Calculated properties

- rock-salt VC in Fm-3m: SCAN density of states within about 0.2 eV of the Fermi level 0.538 states/eV per atom, mean Fermi velocity 4.905 10⁵ m/s, shear modulus (Hill average) 249.2 GPa, Young's modulus (Hill average) 599.6 GPa, elastic constant C11 672.6 GPa, elastic constant C12 168.9 GPa; vs observed: shear modulus = 159 GPa, Young's modulus = 430 GPa (polycrystal, ultrasonic)
- TaSi₃C₄ in P3m1, trigonal: RPBE+SOC density of states within about 0.2 eV of the Fermi level 0.292 states/eV per atom
- Fe2SeTe, sheet: DFT-PBEsol (remark: doubtful) density of states within about 0.2 eV of the Fermi level 0.496 states/eV per atom, spin polarisation near the Fermi level -30.86 %
- In₃PSb₂ in I4/mmm, tetragonal, uniaxial [100] strain of +1.6%, laterally clamped: DFT-PBE density of states within about 0.2 eV of the Fermi level 0.627 states/eV per atom, energy relative to the unstrained cell 1.511 meV/atom, uniaxial stress, positive in tension 1.099 GPa
- CsCl-type ZrRu, at 5 GPa: DFT-PBEsol density of states within about 0.2 eV of the Fermi level 0.295 states/eV per atom, mean Fermi velocity 6.589 10⁵ m/s, melting point 2540 K; vs observed: ZrRu (CsCl type, Pm-3m) at ambient pressure: melting point = 2100 °C
- B2NAs in R3m, on the lattice of B2NP: DFT-PBEsol density of states within about 0.2 eV of the Fermi level 0.065 states/eV per atom
- zinc silicon nitride (ZnSiN₂) in P-6m2, hexagonal, keeping the ZnGeN₂ lattice: DFT-r2SCAN density of states within about 0.2 eV of the Fermi level 0.398 states/eV per atom
- Ga2CO in P3m1: LAK density of states within about 0.2 eV of the Fermi level 0.102 states/eV per atom
- LuRu3B2 in P6/mmm: DFT-r2SCAN density of states within about 0.2 eV of the Fermi level 0.600 states/eV per atom
- AlB2-type WB2 in P6/mmm: DFT (LDA) density of states within about 0.2 eV of the Fermi level 0.448 states/eV per atom, mean Fermi velocity 7.521 10⁵ m/s, shear modulus (Hill average) 170.9 GPa, Young's modulus (Hill average) 441.9 GPa, elastic constant C11 659.4 GPa, elastic constant C12 163.2 GPa
- CeRhIn₅ in P4/mmm, tetragonal: DFT-PBEsol density of states within about 0.2 eV of the Fermi level 1.026 states/eV per atom, spin polarisation near the Fermi level 46.30 %, largest spin moment on one atom 0.640 μB; vs observed: ordered moment = 0.59 μB (tetragonal HoCoGa5-type, single crystal, for Ce, neutron diffraction refinement)
- Ru₂Ni₂CuAl₅ in P2/m, monoclinic: revTPSS density of states within about 0.2 eV of the Fermi level 0.339 states/eV per atom
- ε-tantalum nitride in P-62m, hexagonal, uniaxial [0001] strain of -1.6%: DFT-PBE density of states within about 0.2 eV of the Fermi level 0.092 states/eV per atom
- InAl₂N₂As in Imm2, orthorhombic: DFT-PBEsol density of states within about 0.2 eV of the Fermi level 0.151 states/eV per atom
- Pt₂Ni₂SiGe₃ in Pm, monoclinic, uniaxial [010] strain of +1.2%: DFT-PBEsol density of states within about 0.2 eV of the Fermi level 0.314 states/eV per atom, energy relative to the unstrained cell 0.751 meV/atom, uniaxial stress, positive in tension 1.262 GPa
- TaWMoP₃ in P3m1, trigonal: DFT-r2SCAN density of states within about 0.2 eV of the Fermi level 0.427 states/eV per atom
- NbRuCuAl in Pmmm, orthorhombic: LAK density of states within about 0.2 eV of the Fermi level 0.401 states/eV per atom, mean Fermi velocity 5.871 10⁵ m/s
- MoReS₄ in R3m, rhombohedral, at 4.5 GPa: vdW-DF-cx density of states within about 0.2 eV of the Fermi level 0.574 states/eV per atom
- VTi₃Si₂Ge₂ in Pm, monoclinic: DFT-PBEsol density of states within about 0.2 eV of the Fermi level 0.526 states/eV per atom
- FeCoNi₂ in F-43m, cubic: DFT-PBE density of states within about 0.2 eV of the Fermi level 1.132 states/eV per atom, mean Fermi velocity 2.198 10⁵ m/s, spin polarisation near the Fermi level -70.76 %, largest spin moment on one atom 2.722 μB
- diplatinum silicide (Pt₂Si) in P6₃/mmc, hexagonal: DFT-r2SCAN density of states within about 0.2 eV of the Fermi level 0.388 states/eV per atom
- ZnSiTe₃ in R3c, rhombohedral: DFT-PBEsol (remark: doubtful) density of states within about 0.2 eV of the Fermi level 0.348 states/eV per atom
- TaMo₅ in Cmmm, orthorhombic: RPBE (remark: doubtful: the average over energy may be far from the value at the Fermi level itself, and can even change the other way) density of states within about 0.2 eV of the Fermi level 0.540 states/eV per atom
- hexagonal ZrRuAs: revPBE density of states within about 0.2 eV of the Fermi level 0.641 states/eV per atom
- zirconium silicon telluride (ZrSiTe) in P4/nmm, tetragonal: DFT-r2SCAN (remark: doubtful: it relaxed to a cell whose proportions differ from the given one's by over 8%) density of states within about 0.2 eV of the Fermi level 0.235 states/eV per atom
- L12-ordered Fe₃Pt, uniaxial [001] strain of -2%: DFT-PBE density of states within about 0.2 eV of the Fermi level 1.123 states/eV per atom, spin polarisation near the Fermi level -40.56 %, largest spin moment on one atom 2.609 μB; vs observed: unstrained Fe3Pt (Pm-3m): ordered moment = 2.7 μB (for Fe)
- titanium monosilicide (TiSi) in Fm-3m, cubic: DFT-PBEsol density of states within about 0.2 eV of the Fermi level 0.301 states/eV per atom, mean Fermi velocity 3.494 10⁵ m/s
- ordered Sn₀.₂Si₀.₃Ge₀.₅ in Cm, monoclinic, +2.4% biaxial strain in (100), no Poisson relaxation: DFT-PBE (remark: doubtful) density of states within about 0.2 eV of the Fermi level 0.023 states/eV per atom
- ordered W₀.₈₇₅Mo₀.₁₂₅ in C2/m, monoclinic, ε_biax = -2.4% in the (001) plane: DFT-r2SCAN density of states within about 0.2 eV of the Fermi level 0.437 states/eV per atom, mean in-plane stress, positive in tension -14.38 GPa
- ZrSnTe in P4/nmm, tetragonal, keeping the ZrGeTe lattice: DFT-PBE density of states within about 0.2 eV of the Fermi level 0.265 states/eV per atom, shear modulus (Hill average) 73.64 GPa, Young's modulus (Hill average) 187.1 GPa, elastic constant C11 210.6 GPa, elastic constant C12 131.8 GPa, elastic constant C13 83.14 GPa
- MoSeTe, nanosheet, strained +3% along both in-plane axes: r2SCAN+rVV10 (remark: doubtful) density of states within about 0.2 eV of the Fermi level 0.167 states/eV per atom
- RuCoNiGe₆ in P3m1, trigonal: DFT-PBEsol density of states within about 0.2 eV of the Fermi level 0.457 states/eV per atom